cubic BNbO4 (F-43m) | SevenNet-0 (machine-learned potential) | volume per atom: 19 Å3/atom [measured: BNbO4 (I41/amd): volume 8.81 Å³/atom (diffraction)]
trigonal AgAlS2 (P3m1) | hybrid DFT (HSE06) | volume per atom: 18 Å3/atom [measured: volume 18.14 Å³/atom (diffraction)]
orthorhombic Mg2ZnO3 (Cmc21) | AM05 | volume per atom: 12 Å3/atom
monoclinic BaSbAuTe3 (P21/m) | PET-OMAD-S (machine-learned potential) | volume per atom: 33 Å3/atom
tetragonal Sr4CoAu (P4/mmm) | HSEsol (remark: doubtful) | volume per atom: 38 Å3/atom
trigonal TaTi3S4Se4 (P3m1) | r²SCAN+D3(BJ) | volume per atom: 21 Å3/atom
cubic Mn2CoGa (F-43m) | DFT (r2SCAN) | volume per atom: 13 Å3/atom
tetragonal ordered Sn0.5Ge0.4Si0.1 (I-4) | optB86b-vdW | volume per atom: 29 Å3/atom
tetragonal Lu2NbVO8 (I-4) | DFT (PBEsol) | volume per atom: 12 Å3/atom
rhombohedral CS2 (R-3c) | HSE06+D3(BJ) | volume per atom: 26 Å3/atom
tetragonal TaNi6Sn (P4/mmm), (110) biaxial strain, ε = -2% | PET-OMat-S (machine-learned potential) | volume per atom: 12 Å3/atom
Mg2ScAu (P4mm) | DFT-LDA | volume per atom: 19 Å3/atom
Pb5S2Se2Te (R3m) | DFT (PBEsol) | volume per atom: 28 Å3/atom
orthorhombic Hg3ZnSeTe3 (Pmm2) | PET-OMAD-S (machine-learned potential) | volume per atom: 31 Å3/atom
OsPt5 (Cmmm) | AM05 | volume per atom: 15 Å3/atom
GaAl7N8 (Cmmm), -1% biaxial strain in the (001) plane | DFT (r2SCAN) | volume per atom: 8 Å3/atom
full-Heusler MnCo2Al | OFR2 | volume per atom: 11 Å3/atom
tetragonal LaAu2Si2 (I4/mmm) | DFT (r2SCAN) | volume per atom: 20 Å3/atom [measured: volume 19.15 Å³/atom (diffraction)]
orthorhombic MgZn3Te3Se (Amm2) | r²SCAN+rVV10 | volume per atom: 28 Å3/atom
Nb5Al3 (Cmmm) | DFT (r2SCAN) | volume per atom: 17 Å3/atom
tetragonal GeSi5 (I-4m2), -3% [110] uniaxial strain | Tersoff (force field) | volume per atom: 20 Å3/atom
rock-salt SbAl (Fm-3m) | DFT-LDA | volume per atom: 23 Å3/atom [measured: SbAl (F-43m): volume 28.86 Å³/atom (diffraction)]
tetragonal BeSe (P42/mnm), -2% [001] uniaxial strain | PBEsol0 | volume per atom: 17 Å3/atom
rhombohedral Ga2Te3 (R-3m) | DFT-LDA | volume per atom: 25 Å3/atom
orthorhombic Cd2Mg2S3Se (Pmm2), pressure: 2 GPa | optPBE-vdW | volume per atom: 25 Å3/atom
tetragonal MgZr2Al (P4/mmm) | DFT-LDA | volume per atom: 20 Å3/atom
cubic MoN2 (Fd-3m) | DFT (r2SCAN) | volume per atom: 25 Å3/atom
trigonal RbCaSbBr6 (P312) | HISS+SOC | volume per atom: 40 Å3/atom
VNi2 (Cmcm) | DFT (r2SCAN) | volume per atom: 11 Å3/atom [measured: VNi2 (Immm): volume 11.57 Å³/atom (diffraction)]
tetragonal LuRu2B2 (I4/mmm) | PBEsol+U | volume per atom: 14 Å3/atom
tetragonal V3Ni2 (I4/mmm), +1% [001] uniaxial strain | vdW-DF3-opt1 | volume per atom: 12 Å3/atom
rhombohedral In7P5As2 (R3m) | DFT (r2SCAN) | volume per atom: 27 Å3/atom